Simulation summary

Task: estimate the DFT-PBEsol result for monoclinic BrGeI2Tl (#8).
Answer: calculated lowest direct bandgap 0.864 eV

Q: What does DFT (LDA) give for monoclinic PtS4Ta (#10) (remark: doubtful: it includes the strain energy of another functional's geometry)?
A: The ΔH_f is -0.72 eV/atom.

Task: estimate the DFT-PBEsol result for DyTaO4 (P2/c) (-3% uniaxial strain along [010]) (remark: not the ground state).
Answer: highest spin moment of any atom 4.843 μ_B, strain-induced change in total energy 6.003 meV/atom and uniaxial stress (tension positive) -5.151 GPa

Task: estimate the hybrid DFT (HSE06) result for monoclinic Ag2HgO4Si (#7) (+1.6% uniaxial strain along [010]).
Answer: calculated lowest direct bandgap 1.073 eV

Q: What does DFT-PBEsol give for cubic La2O3?
A: The min. optical phonon freq. at Γ (imag. as negative) is 75.45 cm^-1, the mean electronic dielectric constant ε_∞ is 4.341, the static refractive index n(0) averaged over directions is 2.084 and the birefringence (n_e − n_o) is 0.000.
As measured, La2O3 (P-3m1) has an electronic permittivity of 4 (refractive index squared). As measured, La2O3 (phase not stated) has a refractive index of 1.88 (at 525 nm, approximate, for 500-550 nm).

Q: What does PET-OMat-S (machine-learned potential) give for V2PtNiSi4 (Pm)?
A: The min. optical phonon freq. at Γ (imag. as negative) is 120.2 cm^-1.

Task: estimate the DFT-PBE result for orthorhombic ordered Hf0.25Ti0.75 (#47).
Answer: DOS within ~0.2 eV of E_F 1.686 states/eV per atom and average band velocity magnitude at E_F 2.677 10⁵ m/s

Q: What does DFT-PBEsol give for Ti2MoCN2 (Imm2)?
A: The DOS within ~0.2 eV of E_F is 0.409 states/eV per atom.

Q: What does DFT-PBEsol give for trigonal Al2Si2Y (#164) (at 6 GPa)?
A: The min. optical phonon freq. at Γ (imag. as negative) is 164.0 cm^-1.

Q: What does PBE+D3(BJ) give for matlockite-type BaFI (P4/nmm) (-0.75% uniaxial strain along [110])?
A: The electron effective mass is 0.44 m0.

Task: estimate the mBJ result for orthorhombic tridymite (O2Si) (#20) (-0.75% biaxial strain in the (001) plane).
Answer: calculated lowest direct bandgap 8.777 eV
When unstrained O2Si (P42/mnm) is measured, the optical gap is 8.75 eV (single crystal, 290 K, optical absorption threshold).

Q: What does LAK give for Ruddlesden-Popper O4Sr2Ti (+1% biaxial strain in the (110) plane) (remark: doubtful)?
A: The direction-averaged hole mass m_h (harmonic mean) is 1.559 m0.

Q: What does vdW-DF-cx give for δ-GaSe (#186)?
A: The calculated lowest direct bandgap is 0.763 eV.
Experimentally, GaSe (P63mc) has a band gap of 3.5 eV (film, 1 layer, 77 K, scanning tunnelling spectroscopy).

Task: estimate the DFT (LDA) result for trigonal Se (#152) (-2.25% biaxial strain in the (0001) plane, other dimensions held).
Answer: calculated lowest direct bandgap 0.294 eV
Experimentally, unstrained Se (P3221) has a smallest direct gap of 1.95 eV (at an unstated temperature).

Task: estimate the MACE-MPA-0+D3(BJ) (machine-learned potential) result for trigonal C6Si5Sn (#156).
Answer: ΔH_f -0.08 eV/atom

Q: What does LAK give for paraelectric LiNbO3 (at 6 GPa)?
A: The calculated band-gap energy is 3.17 eV.
Experimentally, LiNbO3 (R3c) at ambient pressure has an optical gap of 3.81 eV (powder, direct allowed Tauc fit, UV-Visible Tauc plot).

Task: estimate the PBE+D3(BJ) result for trigonal HfS3SeZr (#156) (+2% uniaxial strain along [0001]) (remark: without LO-TO splitting).
Answer: highest Γ-point phonon frequency 331 cm^-1

Q: What does DFT-PBEsol give for tetragonal Se5Sn4Zn (#139) (at 6 GPa)?
A: The a-axis length is 4.034 Å, the lattice parameter c is 28.09 Å, the mass density is 6.796 g/cm^3, the mean nearest-neighbour distance is 2.719 Å, the shortest Se nearest-neighbour distance is 2.546 Å and the longest Se bond length in the first coordination shell is 2.909 Å.

Task: estimate the DFT (r2SCAN) result for rhombohedral CuSbSe2 (#160).
Answer: ΔH_f -0.02 eV/atom
Measurements on CuSbSe2 (Pnma) find a formation enthalpy of -98.4 kJ/mol (at 298 K, by electromotive force measurements).

Q: What does DFT-PBE give for tetragonal N2NbTi (#123) (-0.75% biaxial strain in the (001) plane)?
A: The DOS within ~0.2 eV of E_F is 0.471 states/eV per atom, the average band velocity magnitude at E_F is 7.684 10⁵ m/s, the strain-induced change in total energy is 2.755 meV/atom and the avg. in-plane stress (+ = tension) is -5.106 GPa.

Task: estimate the PET-MAD-S 1.6 (machine-learned potential) result for trigonal C2NbSi (#156).
Answer: min. optical phonon freq. at Γ (imag. as negative) 101.4 cm^-1

Q: What does DFT (LDA) give for a sheet of ordered In0.5Ga0.5S (remark: doubtful)?
A: The VBM depth below vacuum is 6.74 eV.

Q: What does DFT (r2SCAN) give for cubic MoNa4O8W (#216) (+2.4% uniaxial strain along [110]) (remark: doubtful)?
A: The direction-averaged hole mass m_h (harmonic mean) is 5.366 m0.

Q: What does DFT-PBE give for InBAl4N6 (Cm) (remark: doubtful)?
A: The direction-averaged hole mass m_h (harmonic mean) is 0.893 m0.

Task: estimate the HSE06@PBE result for Li4OI2 (I4/mmm).
Answer: calculated band-gap energy 5.38 eV

Task: estimate the PET-OMat-S (machine-learned potential) result for monoclinic ordered NiGe0.5Si0.5 (#4) (-2% biaxial strain in the (001) plane).
Answer: strain-induced change in total energy 2.725 meV/atom and avg. in-plane stress (+ = tension) -1.479 GPa

Task: estimate the DFT-PBEsol result for Sr2HfRuO6 (I4/m) (on the lattice of Sr2TiRuO6) (remark: doubtful).
Answer: highest spin moment of any atom 1.009 μ_B

Q: What does DFT-PBEsol give for zinc-blende NSc?
A: The ΔH_f is -1.72 eV/atom.
Experimentally, NSc (Fm-3m) has a formation enthalpy of -1.47 eV/atom (298 K).

Task: estimate the DFT-PBE result for Ti2Pt2SiGe (P-4m2).
Answer: mean atomic volume 17.5 Å3/atom

Q: What does EAM (force field) give for tetragonal AgCu2Ni (#123)?
A: The elastic tensor component C44 is 47.19 GPa, the polycrystalline Poisson's ratio ν (Hill average) is 0.403, the isotropic aggregate V_P is 3.955 km s⁻¹, the transverse sound velocity v_t of the polycrystalline aggregate is 1.597 km s⁻¹ and the elastic-constant Debye temperature T_D is 227.1 K.

Q: What does DFT-PBE give for rhombohedral K2LiO6Os2 (#148)?
A: The calculated band-gap energy is 0.00 eV.

Q: What does DFT-PBEsol give for MnFeNi (Imm2) (+2.4% biaxial strain in the (001) plane) (remark: doubtful)?
A: The mean atomic volume is 10.5 Å3/atom.